compound; space group; case; theory; remark; result; lab value
HfSnSeS3; -; ultrathin sheet; GGA-PBE; -; "mean distance to the nearest neighbour 2.582 Å; height between the outermost atoms 3.277 Å; lattice constant a 7.385 Å; lattice constant b 13.04 Å; mean distance from S to its 3 nearest neighbours 2.590 Å; mean distance from Se to its 3 nearest neighbours 2.705 Å"; -
Al3PAs2; No. 156; (11-20) surface, 4.0 Å film; optB88-vdW; doubtful: it includes the strain energy of another functional's geometry; surface energy 0.77 J/m²; -
Cd2ZnS2Se; No. 156; -; AM05; -; volume 24.5 Å³ per atom; -
CrSBr; No. 59; ultrathin sheet, 1 layer; MS2; -; electron affinity 4.99 eV; -
lithium silver palladium hydride LiAg3Pd2H4; No. 38; -; PET-MAD-S 1.6 (machine-learned potential); -; "shear modulus (Hill average) 15.55 GPa; Young's modulus (Hill average) 43.59 GPa; highest zone-centre vibration of the computed cell 1624 cm⁻¹; Poisson's ratio (Hill average) 0.401; longitudinal speed of sound in a polycrystal 3.403 km/s; transverse speed of sound in a polycrystal 1.383 km/s"; -
C49 TiSi2; Cmcm; -; LAK; -; density of states within about 0.4 eV of the Fermi level 0.258 states/eV per atom; -
sodium bismuth sulfide NaBiS2; No. 166; (11-20) surface, 8.0 Å film; r²SCAN; -; calculated band gap 2.12 eV; NaBiS2 (alloy, Fm-3m): band gap 1.4 eV (nanostructure, optical absorption)
SbPO4; No. 11; substitutional germanium impurity at the phosphorus site, 1 in 4; PBE+D3(BJ); doubtful; "net spin moment of the cell 0.333 μB; largest spin moment on one atom 0.059 μB"; -
ordered Ge1.5Si1.5C; No. 25; substitutional boron impurity at the germanium site (site 5 of 6), 8.33% B; GGA-PBEsol; -; "lattice constant a 3.417 Å; lattice constant b 3.491 Å; lattice constant c 20.11 Å; mean distance from the doped site to its 4 nearest neighbours 2.023 Å; change in volume per atom -3.423 %"; -
Ge4SnSiN8; Pm; -; optB88-vdW; doubtful; hole mass (harmonic mean over directions) 8.486 m_e; -
tantalum tungsten sulfide TaWS4; No. 51; ultrathin sheet, 2 layers; PBE+D3(BJ); -; work function 5.81 eV; -
zinc-blende AlP; No. 216; neutral aluminum-site vacancy, 54-atom cell; HSE; -; "calculated widest gap near the Fermi level 0.838 eV; calculated gap between filled and empty levels 0.354 eV; net spin moment of the cell 3 μB; largest spin moment on one atom 0.302 μB"; undoped AlP (F-43m): band gap 2.45 eV (300 K, indirect absorption edge)
Al2AsN; No. 123; -; r²SCAN; -; "density 4.390 g/cm³; mean distance to the nearest neighbour 2.357 Å; mean distance from N to its 6 nearest neighbours 2.382 Å; mean distance from As to its 6 nearest neighbours 2.382 Å"; -
Si4GeC3; No. 215; -; SevenNet-l3i5 (machine-learned potential); -; "transverse speed of sound in a polycrystal 4.562 km/s; elastic Debye temperature 640.9 K"; -
CuInPI; No. 160; (11-20) surface, 18.6 Å film; HSE06+D4; -; calculated band gap 1.79 eV; -
zircon-type ScPO4; No. 141; substitutional silicon impurity at the phosphorus site, 1 in 6; GGA-PBE; doubtful: the moment doesn't fit the electron count, so bands are partly filled on this k-mesh; "net spin moment of the cell 0.862 μB; largest spin moment on one atom 0.116 μB"; -